First-principles data

| compound | space group | case | theory | volume [Å³/atom] | experiment |
|---|---|---|---|---|---|
| lithium aluminium sulfate | P4̄, tetragonal | - | hybrid DFT (HSE06) | 15 | - |
| TiVGe | P4/nmm, tetragonal | - | DFT (r2SCAN) | 15 | - |
| Cr₂SeS₂ | P1, triclinic | - | DFT (r2SCAN) | 18 | - |
| Pb₂ThO₄ | I4/mmm, tetragonal | - | r2SCAN+rVV10 | 18 | - |
| NaAg4Pb2O6 | P31m | - | DFT (r2SCAN) | 15 | - |
| W2IrB2 | Immm | - | DFT (PBE) | 11 | - |
| AuTaN2 | R-3m | - | r2SCAN+rVV10 | 13 | - |
| Ti2TcRu | Fm-3m | - | DFT (r2SCAN) | 15 | - |
| MgGa2Se4 | I-4 | - | DFT (PBE) | 26 | - |
| YSc2Fe6 | I41/amd | - | DFT (r2SCAN) | 15 | - |
| UOF4 | R3m | - | r2SCAN+rVV10 | 16 | volume 15.56 Å³/atom (diffraction) |
| CrThS₃ | Pnma, orthorhombic | - | DFT (PBEsol) | 19 | - |
| YZn3P3 | R3m | - | r2SCAN+rVV10 | 19 | - |
| Hf₂BSe | P6₃/mmc, hexagonal | - | DFT (PBE) | 17 | - |
| LiMnF₄ | P2₁/c, monoclinic | - | DFT (PBE) | 12 | - |
| Ba₂OS | R3̄m, rhombohedral | - | DFT (r2SCAN) | 27 | - |
| Mg₂ZnNi₃O₆ | P2/m, monoclinic | - | DFT (r2SCAN) | 9 | - |
| Li5OBr3 | Pmm2 | - | DFT (PBE) | 18 | - |
| Ta3Co | Pm-3n | - | DFT (PBE) | 16 | - |
| HfZr₂NbAl₃ | P6̄m2, hexagonal | - | DFT (r2SCAN) | 19 | - |
| CaDyV₂O₆ | P2₁, monoclinic | - | r2SCAN+U | 11 | - |
| BaCaSiO4 | P3m1 | - | DFT (r2SCAN) | 15 | BaCaSiO4 (P63mc): volume 13.17 Å³/atom (diffraction) |
| NaCa₂CmSe₄ | I4/mmm, tetragonal | - | DFT (r2SCAN) | 26 | - |
| Fr₂CsTe₂ | Pnma, orthorhombic | - | r2SCAN+rVV10 | 50 | - |
| Cs₃TaTe₄ | I4̄3m, cubic | - | DFT (PBE) | 51 | - |
| Ba₄CoO₅ | P4mm, tetragonal | - | r2SCAN+U | 19 | - |
| Sr3Co2Rh4Si6 | I-4m2 | - | DFT (r2SCAN) | 18 | - |
| Li₃Y₃Al₈ | Immm, orthorhombic | - | DFT (PBE) | 20 | - |
| spinel zinc indate | Fd3̄m, cubic | - | r2SCAN+U | 13 | - |
| KAu₂Bi | P6₃/mmc, hexagonal | ISPIN = 1 | DFT (r2SCAN) | 31 | - |
| Li2CdAl2Te5 | P1 | - | HSEsol | 30 | - |
| Pb₂CdUO₆ | P2₁/c, monoclinic | - | DFT (r2SCAN) | 15 | - |